Calculated properties

MnNbAs2 (manganese niobium arsenide) (P-3m1), (0001) in-plane biaxial strain of +2%, no out-of-plane cell relaxation; PBE (remark: doubtful: it relaxed to a cell whose proportions differ from the given one's by over 8%); density of electronic states g(E) within roughly 0.2 eV on either side of the Fermi level: 0.508 states/eV per atom; mean Fermi velocity ⟨vF⟩: 3.410 10⁵ m/s; spin polarization P close to the Fermi level: -35.18 %; max. atomic spin moment ms: 3.753 Bohr magnetons; E_strain: 7.745 meV per atom; avg. in-plane stress (+ = tension): 3.581 GPa
Ti2NbTa2C5 (titanium niobium tantalum carbide) (R3m), at a pressure of 3 GPa; r2SCAN; density of electronic states g(E) within roughly 0.2 eV on either side of the Fermi level: 0.282 states/eV per atom
Pb2BiNbO6 (P4/mmm), at 4 GPa; revTPSS; density of electronic states g(E) within roughly 0.2 eV on either side of the Fermi level: 0.212 states/eV per atom
KFeNiF5 (potassium iron nickel fluoride) (Imma); r2SCAN; net magnetic moment μ: 0.4 μB per atom
Hf2ZrTiO8 (hafnium zirconium titanium oxide) (C222), (001) in-plane biaxial strain of +0.5%; r2SCAN; lowest Γ-point phonon frequency excluding acoustic modes (imaginary reported as negative): 100.7 cm^-1
intermetallic Fe2PtNi5 (Cmmm); PBEsol; density of electronic states g(E) within roughly 0.2 eV on either side of the Fermi level: 0.792 states/eV per atom; spin polarization P close to the Fermi level: -59.25 %; max. atomic spin moment ms: 2.898 Bohr magnetons
L12 Pd3Fe (Pm-3m); PBE; density of electronic states g(E) within roughly 0.2 eV on either side of the Fermi level: 0.901 states/eV per atom; mean Fermi velocity ⟨vF⟩: 2.754 10⁵ m/s; spin polarization P close to the Fermi level: -52.37 %; Hill shear modulus: 67.61 GPa; VRH-averaged elastic modulus E: 179.0 GPa; elastic stiffness constant C11: 224.8 GPa [experimental value: C11 206 GPa (L12 ordered (Cu3Au type), 80 K)]
LiScBr4 (lithium scandium bromide) (Cmmm); LDA (remark: doubtful); me*: 1.32 mₑ
HgSb3 (mercury antimonide) (Pm-3m), with the lattice vectors of HgBi3; PBE; density of electronic states g(E) within roughly 0.2 eV on either side of the Fermi level: 0.764 states/eV per atom
LaBiFe2O6 (lanthanum bismuth iron oxide) (R3), (0001) in-plane biaxial strain of +1.6%; HSE06; net magnetic moment μ: 1.0 μB per atom
SrMnCoAs2 (strontium manganese cobalt arsenide) (I-4m2), (001) in-plane biaxial strain of -1.6%; MACE-MPA-0 (machine-learned potential); average volume per atom: 19 Å³ per atom
germanium-IV, at a pressure of 1 GPa; PBEsol (remark: without LO-TO splitting); ω_max(Γ): 260 cm^-1 [experimental value: Ge (diamond, Fd-3m) at ambient pressure: highest zone-centre phonon 300.7 cm⁻¹ (single crystal, 298 K, Raman scattering)]
Ba3HfTi2O9 (barium hafnium titanium oxide) (P4mm); r2SCAN+rVV10; E_form: -3.6 eV atom⁻¹
FeCoPdCu (Pmmm), +1.5% biaxial strain in the (001) plane; LAK; net magnetic moment μ: 1.3 μB per atom
Mg2GeSiN4 (Pc), under +3% shear between [100] and [010]; r2SCAN; me*: 0.31 mₑ
lead tin fluoride (C2221), (010) in-plane biaxial strain of +1%; r2SCAN; a: 7.181 Å; cell parameter along the b axis: 7.219 Å; lattice parameter c: 8.266 Å; mass per unit volume: 6.230 g cm⁻³; average nearest-neighbour interatomic distance: 2.201 Å; minimum distance from Sn to its nearest neighbors: 2.106 Å [experimental value: unstrained PbSnF4 (tetragonal, P4/nmm): density 6.57 g/cm³ (X-ray density)]
Mn3Fe3GaSi (manganese iron gallium silicide) (R3m); PBE (remark: doubtful); a: 4.025 Å; lattice parameter c: 19.88 Å; mass per unit volume: 7.686 g cm⁻³; average nearest-neighbour interatomic distance: 2.420 Å; minimum distance from Fe to its nearest neighbors: 2.370 Å; longest Fe bond length in the first coordination shell: 2.877 Å
BTO (Amm2), (001) in-plane biaxial strain of -1.6%; PBEsol; E_strain: 7.927 meV per atom; avg. in-plane stress (+ = tension): -6.135 GPa
Sr2ZrHfO6 (strontium zirconium hafnium oxide) (P4/mmm); r2SCAN; a: 4.128 Å; lattice parameter c: 8.258 Å; mass per unit volume: 6.385 g cm⁻³; average nearest-neighbour interatomic distance: 2.228 Å; minimum distance from Zr to its nearest neighbors: 2.064 Å; longest Zr bond length in the first coordination shell: 2.081 Å
intermetallic NbW2Mo (Pm), uniaxial strain ε = -0.75% along [100]; PBEsol; density of electronic states g(E) within roughly 0.2 eV on either side of the Fermi level: 0.425 states/eV per atom; mean Fermi velocity ⟨vF⟩: 7.558 10⁵ m/s
wurtzite lithium fluoride, (0001) in-plane biaxial strain of -2%; WC; E_strain: 2.105 meV per atom; avg. in-plane stress (+ = tension): -1.710 GPa
CdZnO2 (cadmium zinc oxide) (Cm); PBEsol; minimum distance from Zn to its nearest neighbors: 1.954 Å; longest Zn bond length in the first coordination shell: 2.006 Å
CdMnSe2 (Cm), -1.6% biaxial strain in the (010) plane; PBEsol; hole effective mass (harmonic mean over directions): 0.582 mₑ; max. atomic spin moment ms: 4.123 Bohr magnetons; E_strain: 2.575 meV per atom; avg. in-plane stress (+ = tension): -0.951 GPa
SrSc2TiO6 (strontium scandium titanium oxide) (R32); PBE; computed band-gap energy: 2.2 eV
H2FeSeO5 (C2/c); RPBE+U; net magnetic moment μ: 0.4 μB per atom
CdFeSi2O6 (C2/c); PBE+U; E_form: -2.6 eV atom⁻¹
boron nitride (Fm-3m); MACE-MPA-0 (machine-learned potential); average volume per atom: 5 Å³ per atom [experimental value: BN (F-43m): volume 5.91 Å³/atom (diffraction)]
TlIn3SbBi3 (Amm2), -1.5% biaxial strain in the (001) plane; r2SCAN (remark: doubtful); density of electronic states g(E) within roughly 0.2 eV on either side of the Fermi level: 0.288 states/eV per atom
In3Ga2Al2As7 (indium gallium aluminum arsenide) (R3m); PBEsol; a: 4.137 Å; lattice parameter c: 71.04 Å; mass per unit volume: 5.027 g cm⁻³; average nearest-neighbour interatomic distance: 2.498 Å; minimum distance from Ga to its nearest neighbors: 2.447 Å; longest Ga bond length in the first coordination shell: 2.509 Å
CuAgBr2 (copper silver bromide) (P-4m2); PBEsol; average volume per atom: 25 Å³ per atom
Pb2SnTiO6 (lead tin titanium oxide) (P21/c), (001) in-plane biaxial strain of +3%; LDA; hole effective mass (harmonic mean over directions): 0.855 mₑ
Zn2PCl (P3m1); PBE+D3(BJ); E_form: -0.4 eV atom⁻¹